* K2LaYO4 (P2/m): DFT (r2SCAN) reciprocal of the direction-averaged inverse hole effective mass 1.222 m_e, median optical transition energy 9.419 eV
* Y5ScAl2O2 (Amm2): MACE-MPA-0 (machine-learned potential) mean atomic volume 20.8 A^3/atom
* tribromofluoromethane (Pnma), at a pressure of 6 GPa: vdW-DF-cx reciprocal of the direction-averaged inverse hole effective mass 1.539 m_e
* HgMoIr2 (P4/mmm): DFT (PBEsol) mean atomic volume 15.6 A^3/atom
* KAt (Fm-3m): hybrid DFT (HSE06) calculated electronic band gap 3.88 eV
* Co4Pt3Mn2 (C2/m), (001) in-plane biaxial strain of -2.4%: DFT (PBEsol) D(E) averaged from about 0.2 eV below to about 0.2 eV above EF 1.443 states/eV per atom, electron spin polarization in an energy window around EF -4.35 %, maximum site-projected spin moment 2.741 μB, ΔE vs. the undeformed cell 10.69 meV atom⁻¹, average in-plane normal stress (+ tensile, − compressive) -5.950 GPa
* MgCdSn2O6 (R3): DFT (r2SCAN) formation enthalpy -2.00 eV atom⁻¹
* Ti8MoWCo6 (I4/mmm): DFT (r2SCAN) (remark: doubtful: a missing or small moment may come from starting with too little spin, or none) theoretical density 7.714 g cm⁻³, nearest-neighbor distance averaged over all atoms 2.588 Å, cell length a 4.297 Å, lattice constant c 23.70 Å, average nearest-neighbor distance at the 14-coordinate Co site 2.765 Å
* Li2Al2SeS3 (P1), P1-type order, 58% pairs of dissimilar atoms: SG4 (remark: doubtful: it includes the strain energy of another functional's geometry) energy relative to the C2 ordering 75.56 meV atom⁻¹
* Na2MnSnSe4 (I-4), +2.4% uniaxial deformation along [001], cell otherwise fixed: DFT (PBEsol) nearest-neighbor distance averaged over all atoms 2.600 Å, shortest Se nearest-neighbour distance 2.473 Å, maximum first-shell bond length around selenium 3.004 Å
* silver bismuth telluride (R-3m), R-3m symmetry prior to optimization: DFT-LDA formation enthalpy -0.12 eV atom⁻¹
* Hf2Ti2NbN5 (R-3m): r2SCAN+SOC mean atomic volume 10.6 A^3/atom
* Ni5PbGe (P4/mmm), with the lattice vectors of Pt5PbGe: hybrid DFT (HSE06) D(E) averaged from about 0.2 eV below to about 0.2 eV above EF 0.223 states/eV per atom, Voigt–Reuss–Hill shear modulus 23.93 GPa, modulus of elasticity (Hill average) 55.80 GPa, c11 66.01 GPa, c12 27.54 GPa, c13 6.68 GPa
* Cu2Cr3SbSe8 (R-3m), spins parallel: HSE12s maximum site-projected spin moment 3.146 μB
* InGaP2 (R3m), R3m-type order, 12% pairs of dissimilar atoms: GFN1-xTB (tight binding) (remark: doubtful: it includes the strain energy of another functional's geometry) energy measured from that of the R3m ordering with an unlike-pair fraction of 25% 24.35 meV atom⁻¹
* Cu2SiSe3 (Cc), (010) in-plane biaxial strain of +2.25%: DFT (r2SCAN) calculated direct band gap 0.582 eV
* V3MoN2 (P3m1): MS1 mean atomic volume 10.9 A^3/atom
* B2 TiRu (Pm-3m), -1.5% uniaxial strain along [111]: PBEsol+DMFT largest paramagnetic-state d-shell local moment at long times 0.033 μB, max. instantaneous d moment 1.556 μB, mass enhancement m*/m 1.115
* Fe5WSi4 (P4/mmm): hybrid DFT (HSE06) lowest zone-centre optic mode frequency (negative when imaginary) 81.05 cm⁻¹
* B2Al5As4Bi3 (R3m): PET-OMat-S (machine-learned potential) formation enthalpy 0.14 eV atom⁻¹
* NbIr2 (Fd-3m): hybrid DFT (HSE06) (remark: without LO-TO splitting) ω_max(Γ) 286 cm⁻¹
* Mo4S2Se5Te (P3m1): PBE0@PBE calculated electronic band gap 1.31 eV
* Zr5Zn2C3 (R-3m): DFT (PBEsol) bulk modulus B 126 GPa
* Ta2Mn3Au (P6_3/mmc): DFT (PBEsol) D(E) averaged from about 0.4 eV below to about 0.4 eV above EF 0.980 states/eV per atom, Voigt–Reuss–Hill shear modulus 109.1 GPa, modulus of elasticity (Hill average) 287.5 GPa, c11 421.1 GPa, c12 172.1 GPa, c13 190.1 GPa
* BaCu2Al (R-3m): DFT (PBEsol) cell length a 4.280 Å, lattice constant c 16.82 Å, theoretical density 5.443 g cm⁻³, nearest-neighbor distance averaged over all atoms 2.645 Å
* InAl4P4Sb (R3m), +3% biaxial strain in the (0001) plane: DFT (PBEsol) mean atomic volume 24.0 A^3/atom
* Mg6Ni2Ag (P-3m1): DFT (r2SCAN) mean atomic volume 17.1 A^3/atom
* Mg2HfBiO6 (R3): AM05 (remark: doubtful: it includes the strain energy of another functional's geometry) formation enthalpy -2.39 eV atom⁻¹
* CuFe2Se4 (C2/m): DFT (PBEsol) average nearest-neighbor distance at the 6-coordinate Cu site 2.523 Å
* TiRu2Al5 (Cm): hybrid DFT (HSE06) mean atomic volume 14.9 A^3/atom
* Nb3Co3GeSi2 (P-6): DFT (r2SCAN) magnetic moment 0.25 μB per atom
* Nb5Se4 (I4/m), (110) in-plane biaxial strain of +3%: DFT (r2SCAN) calculated electronic band gap 0.00 eV; vs expt.: unstrained Nb5Se4 (I4/m): band gap = 0 eV (a metal, no gap)